Al5GaMn4 [C2/m, monoclinic] | r2SCAN+rVV10 | density of states N(E) averaged over approximately E_F ± 0.2 eV 0.438 states/eV per atom | spin polarization near E_F -21.20 % | maximum site-projected spin moment 3.112 μB
AgAu6In3 [P21/m, monoclinic] | PET-OMAD-S (machine-learned potential) | formation energy -0.12 eV atom⁻¹
Al3Co2Zn [P4/mmm, tetragonal], (101) facet, film thickness 10.9 Å | DFT (PBEsol) | average nearest-neighbor distance 2.429 Å | distance between the top and bottom atomic planes of the slab 10.28 Å | closest atom–atom distance 2.331 Å
pyrite-type O2Ru, substitutional P on the Ru site (PRu), substitution level 1/8 | hybrid DFT (HSE06) | density of states N(E) averaged over approximately E_F ± 0.4 eV 0.351 states/eV per atom
CrMn4O8 [C2/m, monoclinic], neutral Cr-on-Mn antisite (CrMn) (site 1 of 3), 26 atoms/cell | DFT (r2SCAN) (remark: not the ground state) | density of states N(E) averaged over approximately E_F ± 0.4 eV 0.109 states/eV per atom | total spin moment per cell 35 μB | maximum site-projected spin moment 4.320 μB
AsAuCa [P63mc, hexagonal], (11-20) facet, film thickness 4.4 Å | TM | conduction band minimum below the vacuum level 3.55 eV
O6PbSnSr2 [P21/c, monoclinic], substitutional Bi on the Pb site (BiPb), substitution level 1/4 | TASK (remark: doubtful) | computed max. energy gap near E_F 1.734 eV
RbMnAs [P4/nmm], neutral Rb vacancy, 24-atom cell | DFT (LDA) | density of states N(E) averaged over approximately E_F ± 0.4 eV 0.509 states/eV per atom | total spin moment per cell 0.000 μB | maximum site-projected spin moment 3.633 μB
AuSr2Zn3 [Fmmm, orthorhombic], neutral Sr self-interstitial (Sr_i), 36-atom simulation cell, with respect to the elemental phases | hybrid DFT (HSE06) (remark: doubtful: it includes the strain energy of another functional's geometry) | formation enthalpy 2.53 eV
NSc2Sn2Ti2 [I4/mmm, tetragonal] | DFT (r2SCAN) | formation energy -1.06 eV atom⁻¹
AgCNO [Cmcm, orthorhombic], substitutional Cr on the Ag site (CrAg), Cr doping level: 12.5% | DD-r2SCANH (remark: doubtful) | computed max. energy gap near E_F 1.205 eV [observed: undoped AgCNO (Cmcm): optical gap = 4.0 eV (optical)]
AgW [Cmme, orthorhombic], (110) facet, film thickness 10.3 Å | DFT (r2SCAN) | specific surface energy 2.00 J/m2
AgBC4N4 [P-43m], Se substituting for N, 1 in 16 | vdW-DF-cx (remark: doubtful: it includes the strain energy of another functional's geometry) | energy of substitution 3.05 eV
GeSY [P4/nmm, tetragonal] | r2SCAN+D3(BJ) | formation energy -1.62 eV atom⁻¹
C2OSc8 [C2/m, monoclinic], (110) facet, film thickness 5.6 Å | HSEsol | computed energy band gap 0.00 eV
Be2SeTe [I-42d, tetragonal] | DFT (r2SCAN) | atomic volume 19.8 Å3/atom
Ag4CaP2 [Cmmm, orthorhombic] | DFT (r2SCAN) | density of states N(E) averaged over approximately E_F ± 0.4 eV 0.244 states/eV per atom
Co2FeAl [I4/mmm] | DFT (r2SCAN) | computed energy band gap 0.00 eV
AlMg2NaS4 [I-42m, tetragonal] | DFT (PBEsol) | K_0 45 GPa
MoSTe [P-6m2, hexagonal], substitutional Sb on the Te site (SbTe), substitution level 1/8 | PBEsol+DMFT | highest long-lived on-site d-electron moment in the paramagnetic (PM) phase 0.139 μB | largest instantaneous d-shell magnetic moment 1.774 μB
AgI2Tl [I4/mcm, tetragonal], (100) facet, film thickness 12.3 Å | r2SCAN+SOC | conduction band minimum below the vacuum level 4.57 eV
Bi2Ga2Sb2Te9 [C2/m, monoclinic] | rev-vdW-DF2 | formation energy -0.16 eV atom⁻¹
AgMgRbTe2, slab model of the (100) surface, around 9 angstroms thick, outermost tellurium swapped out for sulfur | hybrid DFT (HSE06) | computed energy band gap 1.98 eV
AlCoHfIr [F-43m, cubic], (110) facet, film thickness 6.5 Å | vdW-DF-cx (remark: doubtful: it includes the strain energy of another functional's geometry) | specific surface energy 2.43 J/m2
RuFeRhGa [F-43m] | SevenNet-0 (machine-learned potential) (remark: without LO-TO splitting) | highest phonon wavenumber at q = 0 (without LO–TO splitting) 220 cm^-1
B1 SeY, neutral H interstitial (H_i), supercell size: 32 atoms, chemical potential limit: Se-rich | DFT (PBEsol) | formation enthalpy -0.08 eV
aluminate sodalite Al6Cd4O12Te, substitutional Pb on the Al site (PbAl), substitution level 1/12 | DFT (r2SCAN) | energy of substitution 7.45 eV
AsGa, substitutional Re on the Ga site (ReGa), substitution level 1/16 | GW (G0W0@r2SCAN) | computed max. energy gap near E_F 0.878 eV | computed gap between the highest occupied and lowest unoccupied levels 0.878 eV [observed: undoped AsGa (F-43m): band gap = 1.4 eV (300 K)]
Al2SrTe4 [Cccm, orthorhombic], substitutional Sn on the Al site (SnAl), substitution level 1/8 | PBEsol+D3(BJ) (remark: doubtful: it includes the strain energy of another functional's geometry) | energy of substitution 1.11 eV
AlC2CsO6 [R-3, rhombohedral] | DFT (LDA) | computed max. energy gap near E_F 4.257 eV | computed gap between the highest occupied and lowest unoccupied levels 4.257 eV
AsNbO4 [P-1, triclinic], substitutional Sn on the As site (SnAs), substitution level 1/6 | MS-PBEl | computed max. energy gap near E_F 1.390 eV | computed gap between the highest occupied and lowest unoccupied levels 0.402 eV
C3CrMoW [P3m1, trigonal] | MACE-MPA-0 (machine-learned potential) | lowest Γ-point phonon frequency excluding acoustic modes (imaginary reported as negative) 122.0 cm^-1